[PET-OMAD-S (machine-learned potential)] tetragonal CdSb2 (I4122, #98): stiffness matrix element C44 = 21.11 GPa, ν_VRH = 0.310
[GW (G0W0 from PBE)] trigonal YLaCN2O2 (P3m1, #156), at 15 GPa: calculated Eg^dir = 5.256 eV
[GGA-PBEsol] RaBi2O6 (P-31m): lowest optical phonon frequency at Γ (imaginary shown as negative) = 69.23 1/cm, average high-frequency dielectric constant = 4.388, direction-averaged n(0) = 2.095
[PBEsol+D3] cubic CdTe, -0.8% uniaxial strain along [110] (remark: without LO-TO splitting): maximum zone-center phonon frequency (no LO-TO splitting) = 158 1/cm [lab value: unstrained CdTe (F-43m): highest zone-centre phonon = 141 cm⁻¹ (Raman scattering)]
[MACE-MPA-0 (machine-learned potential)] trigonal InAg2PdCo (P3m1, #156), +2.4% biaxial strain in the (0001) plane: lowest optical phonon frequency at Γ (imaginary shown as negative) = 68.33 1/cm
[r²SCAN] AlCoRhNi (Pmmm) (remark: doubtful): average volume per atom = 12.3 Å³/atom
[rev-vdW-DF2] 4H-SnS2 (P63mc, #186), +2% biaxial strain in the (0001) plane: average volume per atom = 23.6 Å³/atom
[LDA] tetragonal YBaSe2F (P4/mmm, #123), -2% biaxial strain in the (001) plane: average high-frequency dielectric constant = 5.936, direction-averaged n(0) = 2.436, optical birefringence (extraordinary minus ordinary) = -0.412
[LDA] rhombohedral ordered InSe0.75S0.25 (R3m, #160): effective mass of electrons = 0.07 m_e
[HSE06+D3(BJ)] rhombohedral BaS2O6 (R3, #146), on the lattice of CaS2O6: calculated VBM–CBM gap = 7.46 eV
[LDA] hexagonal SrO (P63/mmc, #194): average volume per atom = 19.3 Å³/atom [lab value: SrO (Fm-3m): volume = 17.01 Å³/atom (diffraction)]
[N12] rhombohedral ordered Cd0.8Mg0.2S0.2Te0.8 (R3m, #160): formation energy from the elements = -0.44 eV per atom